Computed values

When In2Pt8Ni3Fe3 (space group Fmm2) is calculated with MACE-MPA-0 (machine-learned potential), the Hill shear modulus is 69.78 GPa, the VRH-averaged elastic modulus E is 186.4 GPa, the highest phonon frequency at q = 0 for the cell used in the calculation is 211.5 1/cm, the mixing energy relative to Fe3Pt4In and Ni3Pt4In in the Pmmm structure is -37.01 meV/atom, the Poisson's ratio from the Hill-averaged bulk and shear moduli is 0.336 and the longitudinal wave speed c_L in a polycrystal is 4.341 km s⁻¹. When a sheet of InBi2Se4 (space group R-3m) (1 layer) is calculated with r²SCAN+D3(BJ), the mean density of states in a window of roughly ±0.2 eV centred on E_F is 0.682 states/eV per atom. We ran PBEsol+DMFT on the neutral point defect Al(Mn) in Al3Co2Mn (space group P4/mmm) (24-atom supercell) and found that its largest lasting magnetic moment of any d shell in the paramagnetic regime is 1.767 Bohr magnetons and its largest instantaneous d-shell moment m_inst is 2.445 Bohr magnetons. When the neutral point defect Ta(Sb) in TaTi2Sb (space group P42/mmc) (32-atom supercell) is calculated with HSE06, the mean density of states in a window of roughly ±0.4 eV centred on E_F is 0.908 states/eV per atom. When a (001) film of Y2Sb (about 8 Å thick, with Sc for the outermost Y) is calculated with PBEsol, the work function is 3.14 eV. When Ni substituting for Si in ScPd5Si (space group P4/mmm) (1 in 4) is calculated with SevenNet-l3i5 (machine-learned potential), the energy of substitution is 3.53 eV. When FeRh2Pt (space group I-4m2) is calculated with SevenNet-0 (machine-learned potential), the ΔE_f is -0.10 eV per atom. We ran PET-OMat-S (machine-learned potential) on the (110) surface of Au2YMg (space group P4/mmm) (thickness t = 4.8 Å) and found that its γ_surf is 0.74 J/m2. When the (100) surface of Pt6IrFe (space group I4/mmm) (thickness t = 9.6 Å) is calculated with r²SCAN, the work function is 5.46 eV. We ran vdW-DF2 on the (100) surface of VIr8Ni2 (space group C2/m) (19.5 Å film) and found that its mean density of states in a window of roughly ±0.2 eV centred on E_F is 1.051 states/eV per atom. When the (10-10) surface of Sn2SrSe3 (space group P-3m1) (thickness t = 3.7 Å) is calculated with HSE06, the ionization energy is 4.98 eV. We ran SOGGA on Co4Fe3 (space group R-3m) and found that its mean density of states in a window of roughly ±0.4 eV centred on E_F is 0.890 states/eV per atom, its spin polarisation of the electronic states near the Fermi level is -61.78 % and its highest spin magnetic moment among all atomic sites is 2.756 Bohr magnetons. When Cr2GaN (space group R3m) is calculated with GAM (remark: doubtful: differences from other cells or methods may come from unequal k-meshes, smearings or other settings), the highest spin magnetic moment among all atomic sites is 1.954 Bohr magnetons. When Cr2GaN (P63/mmc) is measured, the ordered moment is 1.56 μB (for Cr, 6 K, neutron powder diffraction). When HfTl2Cl4I2 (space group C2/m) is calculated with PBEsol, the volumetric mass density is 5.819 g/cc, the average nearest-neighbor distance ⟨d_NN⟩ is 2.711 angstrom, the unit-cell edge length a is 13.24 angstrom, the cell length b is 7.016 angstrom, the lattice constant c is 7.176 angstrom and the interaxial angle β in the conventional cell is 122.7 degrees. We ran r²SCAN on the point defect Cl(S) in ZnCu2SiS2Se2 (space group C2) (doped with 25% chlorine) and found that its total spin moment m_s of the cell is 1 Bohr magnetons and its highest spin magnetic moment among all atomic sites is 0.263 Bohr magnetons. When M'-LuTaO4 (space group P2/c) is calculated with PBEsol, the bulk modulus B_0 is 148 GPa.